Calculations on the (001) surface of MnAu2 in I4/mmm (17.4 Å film) with optB86b-vdW yield a work function of 5.1 eV.

Calculations on the (001) surface of Ni3Cd2Sn2 in C2/m (9.8 Å film) with optB88-vdW yield a work function of 4.2 eV.

With DFT-PBE, we obtain for a (100)-oriented film of tungsten phosphide WP (thickness of about 9 Å, with substitution of the outermost P by Sb) a work function of 4.7 eV.

With DFT-PBE, we obtain for the (010) surface of CoWP in Pnma (5.6 Å film) a work function of 4.8 eV.

With WC, we obtain for the (001) face of rock-salt HfC (11.6-Å-thick slab) a work function of 4.3 eV. Measurements on HfC (Fm-3m) find a work function of 4.63 eV.

With DFT-PBE, we obtain for the (010) face of monoclinic intermetallic NaLaAg2Zn2 in Cm, monoclinic (4.7-Å-thick slab) a work function of 3.0 eV.

With PBE+D3(BJ), we obtain for the (11-20) face of pilsenite (Bi4Te3) in R-3m, rhombohedral (4.4-Å-thick slab) a work function of 4.1 eV.

Calculations on a sheet of YCl in R-3m (2 layers) with rev-vdW-DF2 yield a work function of 5.0 eV.

With vdW-DF-C09, we obtain for the (10-10) face of rhombohedral ordered Sc0.5In0.5N in R-3m, rhombohedral (4.7-Å-thick slab) a work function of 4.4 eV.

Calculations on the (111) face of Au (16.8-Å-thick slab) with DFT (LDA) yield a work function of 5.6 eV. Measurements on it find a work function of 5.31 eV ((111) face).

Calculations on the (010) face of orthorhombic scandium niobium vanadium boride ScNb2VB4 in Amm2, orthorhombic (5.0-Å-thick slab) with DFT-PBE yield a work function of 3.8 eV.

Calculations on a two-dimensional crystal of monoclinic VBiS2Se2 in Pm, monoclinic (number of layers: 2) with PBE+D3(BJ) yield a work function of 5.5 eV.

Calculations on the (010) face of marcasite-type NiSb2 (6.4-Å-thick slab) with DFT (LDA) yield a work function of 4.6 eV.

Calculations on the (100) face of orthorhombic intermetallic Hf2Al3 in Fdd2, orthorhombic (9.5-Å-thick slab) with DFT-PBEsol yield a work function of 4.0 eV.

With rVV10, we obtain for the (001) face of rock-salt ZrN (13.7-Å-thick slab) a work function of 2.6 eV. Measurements on ZrN (Fm-3m) find a work function of 3.9 eV.

Calculations on the (110) surface of TaVRu2 in P4/mmm (6.2 Å film) with rSCAN yield a work function of 4.8 eV.

Calculations on the (111) face of cubic intermetallic IrSn2 in Fm-3m, cubic (3.7-Å-thick slab) with DFT-PBEsol yield a work function of 4.3 eV.

With DFT-PBE, we obtain for the (110) face of cubic intermetallic AgCuNiSn in F-43m, cubic (4.4-Å-thick slab) a work function of 4.2 eV.

Calculations on the (101) face of tetragonal copper oxide CuO in P4_2/mmc, tetragonal (10.2-Å-thick slab) with revPBE+D3(BJ) yield a work function of 5.4 eV. In the lab, CuO (tenorite, C2/c) shows a work function of 5.3 eV.

With DFT-PBE, we obtain for the (001) face of rock-salt LaP (15.1-Å-thick slab) a work function of 3.7 eV.

With DFT (LDA), we obtain for the (010) face of orthorhombic zirconium arsenide ZrAs2 in Pnma, orthorhombic (3.6-Å-thick slab) a work function of 4.7 eV.

Calculations on the (111) surface of Nb in Im-3m (6.6 Å film) with rev-vdW-DF2 yield a work function of 3.8 eV. In the lab, it shows a work function of 4.37 eV (single crystal, (111) face, recommended from several methods).

With DFT (LDA), we obtain for a (100)-oriented film of intermetallic TaWMo (film thickness ~8 Å, plane indexed on the ordered lattice) a work function of 3.8 eV.

With DFT (LDA), we obtain for a (111)-oriented film of Ta (thickness of about 10 Å, with substitution of the outermost Ta by Au) a work function of 5.0 eV.

Calculations on the (100) face of tetragonal calcium manganese germanide CaMn2Ge2 in I4/mmm, tetragonal (7.9-Å-thick slab) with DFT-PBE yield a work function of 3.6 eV.

With DFT (LDA), we obtain for a neutral Bi-on-Te antisite (site 4 of 4) in a sheet of Bi2InSbS2Te4 (20-atom cell) (remark: doubtful) a work function of 5.0 eV.

With DFT-PBE, we obtain for the (11-20) face of trigonal tantalum vanadium carbide TaVC in P3m1, trigonal (7.5-Å-thick slab) a work function of 3.6 eV.

Calculations on the (0001) face of hcp Cu (10.6-Å-thick slab) with DFT-PBE yield a work function of 4.7 eV. As measured, Cu (phase not stated) has a work function of 4.65 eV (clean surface in vacuum).

Calculations on the (100) face of monoclinic intermetallic AgAl5 in C2/m, monoclinic (14.1-Å-thick slab) with DFT (r2SCAN) yield a work function of 4.1 eV.

With DFT-PBEsol, we obtain for a (001)-oriented film of Si (thickness of about 10 Å, with substitution of the outermost Si by Ge) a work function of 4.1 eV.

With DFT-PBE, we obtain for the (101) face of tetragonal tungsten boride W2B in I4/mcm, tetragonal (3.6-Å-thick slab) a work function of 4.0 eV.

With r2SCAN+rVV10, we obtain for the (110) face of tetragonal intermetallic CoRu in P4/mmm, tetragonal (10.8-Å-thick slab) (remark: doubtful) a work function of 4.7 eV.